Calculated properties

GGA-PBE predicts that LiCo6In3Sb3 [P-6m2, #187] has a computed band gap of 0.00 eV. GGA-PBE predicts that YBaCuFeO5 [P4mm, #99] (ε_biax = -1% in the (001) plane) has a lattice constant a of 3.856 Å, a lattice constant c of 7.920 Å, a density of 6.003 g/cm³, a mean distance to the nearest neighbour of 2.070 Å, a shortest distance from Ba to its first shell of neighbours of 2.773 Å and a longest distance from Ba to its first shell of neighbours of 2.946 Å. When unstrained YBaCuFeO5 (P4mm) is measured, a = 3.871, c = 7.663 Å (powder XRD). HSE06@PBE gives Ge2Si [P3m1, #156] (ε_biax = +1.5% in the (0001) plane) a computed smallest direct gap of 0.934 eV. GGA-PBEsol predicts that TaTiRu2 [P4/mmm, #123] (ε_biax = +1.5% in the (100) plane) has a density of states within about 0.2 eV of the Fermi level of 0.807 states/eV per atom, an energy relative to the unstrained cell of 7.484 meV/atom and a mean in-plane stress, positive in tension of 5.710 GPa. GGA-PBE predicts that AlNbO4 [P-4m2, #115] (remark: doubtful: the cell is unstable against strain in DFT) has an elastic constant C11 of 356.4 GPa, an elastic constant C12 of 254.2 GPa, an elastic constant C13 of 63.18 GPa, an elastic constant C33 of 247.1 GPa and an elastic constant C44 of -415.6 GPa. PET-MAD-S 1.6 (machine-learned potential) predicts that Hf4Zr4C3N5 [Cm, #8] has a bulk modulus of 209 GPa. GGA-PBEsol gives ZrWC [P3m1, #156] an elastic constant C13 of 136.6 GPa, an elastic constant C33 of 423.7 GPa, an elastic constant C44 of 55.74 GPa, a Poisson's ratio (Hill average) of 0.367, a longitudinal speed of sound in a polycrystal of 5.337 km/s and a transverse speed of sound in a polycrystal of 2.445 km/s. GGA-PBEsol gives ordered Sn0.2Si0.8C [Imm2, #44] (ε_biax = +1% in the (001) plane) a longest distance from Sn to its first shell of neighbours of 2.161 Å and a strain normal to the (001) plane of -0.764 %. SevenNet-l3i5 (machine-learned potential) gives LuNbO4 [P-4m2, #115] a volume of 11.3 Å³/atom. LDA predicts that Pb2AlTaO6 [P4/mmm, #123] (remark: without LO-TO splitting) has a top optical phonon of 759 cm-1. rev-vdW-DF2 predicts that AlBP2 [C2/m] (+1% uniaxial strain along [010]) has a volume of 15.2 Å³/atom. r²SCAN gives Cd2Zn2S3Te [Pmmm] (on the lattice of Cd2Sn2S3Te) a computed band gap of 0.00 eV. PET-OMat-S (machine-learned potential) predicts that Rb2PdTe2 [Immm] (+3% biaxial strain in the (001) plane) (remark: without LO-TO splitting) has a top optical phonon of 175 cm-1. GGA-PBE gives YSc2In2N5 [R3m] an energy of formation of -0.96 eV/atom. GGA-PBE gives Cd5ZnS5Se [P3m1, #156] a volume of 25.6 Å³/atom. GGA-PBE gives a 2D sheet of BaGeO2 (keeping the PbGeO2 lattice) a hole mass (harmonic mean over directions) of 1.884 m_e. GGA-PBEsol predicts that YCoAgB2 [I-4m2] has a volume of 12.3 Å³/atom. GGA-PBE gives Sr3Zr2NbO9 [P-3m1, #164] (+2.25% uniaxial deformation along [11-20]) a lattice constant a of 5.850 Å, a lattice constant c of 7.105 Å, a density of 5.302 g/cm³, a mean distance to the nearest neighbour of 2.192 Å, a longest distance from Sr to its first shell of neighbours of 3.078 Å and a mean transverse strain of -0.746 %. GGA-PBEsol predicts that HfZrTi2N4 [Cm, #8] (-1.5% uniaxial deformation along [010]) has a longest distance from N to its first shell of neighbours of 2.277 Å and a mean transverse strain of 0.400 %. GGA-PBEsol gives rutile TiO2 [P42/mnm] (+1.5% uniaxial strain along [001]) an energy relative to the unstrained cell of 2.728 meV/atom and a uniaxial stress, positive in tension of 5.562 GPa. HSE06@PBE gives a sheet of WMoTe4 a computed smallest direct gap of 1.507 eV. HSE predicts that ordered ZnS0.5Se0.5 [P3m1, #156] has a computed smallest direct gap of 2.535 eV. BLYP gives CaMnSe2 [I41/amd] a largest spin moment on one atom of 4.271 μB. PW91 predicts that TiNbN2 [R-3m] has an energy of formation of -1.64 eV/atom. GFN1-xTB (tight binding) predicts that GeSi2 [P-3m1, #164] (+2.4% [1-100] uniaxial strain, lateral dimensions fixed) has a mean electron mass of 0.32 m_e. LDA predicts that Sc2SeTe2 [R3m, #160] has a lowest optical phonon at the zone centre (negative if imaginary) of 60.32 cm⁻¹. GGA-PBEsol predicts that CoPtPd2Ni4 [P4mm] has a density of states within about 0.2 eV of the Fermi level of 1.422 states/eV per atom, a spin polarisation near the Fermi level of -61.65 % and a largest spin moment on one atom of 1.901 μB. rev-vdW-DF2 gives WMo3Se3Te5 [P3m1] (+1.12% shear strain between [1-100] and [0001]) a computed band gap of 0.53 eV. GGA-PBEsol predicts that ScYTi2O6 [R32] (at 4.5 GPa) has a density of states within about 0.2 eV of the Fermi level of 0.424 states/eV per atom, a spin polarisation near the Fermi level of 62.89 % and a largest spin moment on one atom of 0.678 μB. GGA-PBE predicts that Mo12Pt2AgAl [P2/m, #10] (ε_biax = -3% in the (010) plane) has a lattice constant a of 6.865 Å, a lattice constant b of 5.117 Å, a lattice constant c of 6.873 Å, a density of 11.53 g/cm³, a mean distance to the nearest neighbour of 2.513 Å and a shortest distance from Al to its first shell of neighbours of 2.681 Å. MACE-MPA-0 (machine-learned potential) gives TiNbC2 [P4/mmm] (at 1.5 GPa) a volume of 10.7 Å³/atom. GGA-PBE gives Fe3TlSe3 [P63/m, #176] (non-spin-polarized) a computed band gap of 0.00 eV.